DFT results

GGA-PBE run on Au2PbPBi in Amm2 finished: average volume per atom = 29 Å^3/atom
GGA-PBE run on In2Au3Sb5 in R3m finished: average volume per atom = 33 Å^3/atom
DFT-LDA run on TiZr2Ta5Si4 in Cmm2, -1% uniaxial strain along [010] finished: average volume per atom = 16 Å^3/atom
r2SCAN+rVV10 run on CdSnSe2 in P-6m2, at 6 GPa finished: average volume per atom = 27 Å^3/atom
LAK run on gallium nitride, +3% biaxial strain in the (11-20) plane finished: average volume per atom = 12 Å^3/atom; vs measured: unstrained GaN (P63mc): volume 11.52 Å³/atom (diffraction)
PET-OMAD-S (machine-learned potential) run on CuPt-ordered Ga2AsSb in R3m finished: average volume per atom = 26 Å^3/atom
PET-OMAD-S (machine-learned potential) run on CdHgZnTe3 in P3m1, +0.8% uniaxial strain along [11-20] finished: average volume per atom = 32 Å^3/atom
GGA-PBE run on BaSrTi2O6 in P4mm finished: average volume per atom = 13 Å^3/atom
GGA-PBE run on Co3Pt3Cu2 in R3m finished: average volume per atom = 13 Å^3/atom
revPBE run on Al2Cu in P-3m1 finished: average volume per atom = 15 Å^3/atom; vs measured: Al2Cu (I4/mcm): volume 14.96 Å³/atom (diffraction)
optB88-vdW run on W3MoS7Se in P3m1, +2% biaxial strain in the (0001) plane finished: average volume per atom = 19 Å^3/atom
MACE-MPA-0 (machine-learned potential) run on AgInBi2 in P-6m2 finished: average volume per atom = 30 Å^3/atom
MACE-MPA-0+D3(BJ) (machine-learned potential) run on Mg5Zn2O7 in C2/m finished: average volume per atom = 10 Å^3/atom
PBE+D3(BJ) run on InGaS2 in P63mc, +1.5% biaxial strain in the (0001) plane finished: average volume per atom = 24 Å^3/atom
GFN1-xTB (tight binding) run on GeSi3C4 in Pmm2, at 4 GPa finished: average volume per atom = 12 Å^3/atom
PET-OMat-S (machine-learned potential) run on SnGe3 in P-3m1 finished: average volume per atom = 27 Å^3/atom
MACE-MPA-0 (machine-learned potential) run on wurtzite zinc selenide finished: average volume per atom = 24 Å^3/atom; vs measured: volume 22.39 Å³/atom (diffraction)
GGA-PBEsol run on Ba2FeTeO6 in Fm-3m finished: average volume per atom = 14 Å^3/atom
r2SCAN meta-GGA run on MnFeNi6 in Fm-3m finished: average volume per atom = 11 Å^3/atom
r2SCAN meta-GGA run on BaSrMn2O6 in P-6m2, -2.4% uniaxial strain along [1-100] (remark: not the ground state) finished: average volume per atom = 13 Å^3/atom
GGA-PBEsol run on C15 ScAl2 in Fd-3m finished: average volume per atom = 18 Å^3/atom
SevenNet-0 (machine-learned potential) run on α-aluminum arsenate finished: average volume per atom = 14 Å^3/atom; vs measured: volume 13.66 Å³/atom (diffraction)
EAM (force field) run on D0a MoNi3 (remark: doubtful: it relaxed to a cell whose proportions differ from the given one's by over 8%) finished: average volume per atom = 12 Å^3/atom; vs measured: volume 11.90 Å³/atom (diffraction)
GGA-PBEsol run on Nb2Si3C5 in R3m, +2% uniaxial strain along [0001] finished: average volume per atom = 12 Å^3/atom
DFT-LDA run on GaBNP in P-6m2 finished: average volume per atom = 15 Å^3/atom
PBE+D3(BJ) run on SnSSe in C2/m, -2.25% uniaxial strain along [010] finished: average volume per atom = 24 Å^3/atom
GGA-PBEsol run on BGaAlP3 in Imm2 finished: average volume per atom = 17 Å^3/atom
GGA-PBE run on rock-salt TiN in Fm-3m finished: average volume per atom = 10 Å^3/atom; vs measured: volume 9.51 Å³/atom (diffraction)
PBE+D3 run on CdHgI4 in P-4m2 finished: average volume per atom = 42 Å^3/atom
MACE-MPA-0 (machine-learned potential) run on InScO3 in R3c finished: average volume per atom = 13 Å^3/atom
PET-OMAD-S (machine-learned potential) run on alpha-sodium hydroxide in Cmcm, -0.5% uniaxial strain along [100] (remark: doubtful: it relaxed to a cell whose proportions differ from the given one's by over 8%) finished: average volume per atom = 10 Å^3/atom; vs measured: unstrained NaOH (P21/m): volume 10.98 Å³/atom (diffraction)
DFT-LDA run on SnSi2Ge3 in P3m1, -1% uniaxial strain along [0001] finished: average volume per atom = 23 Å^3/atom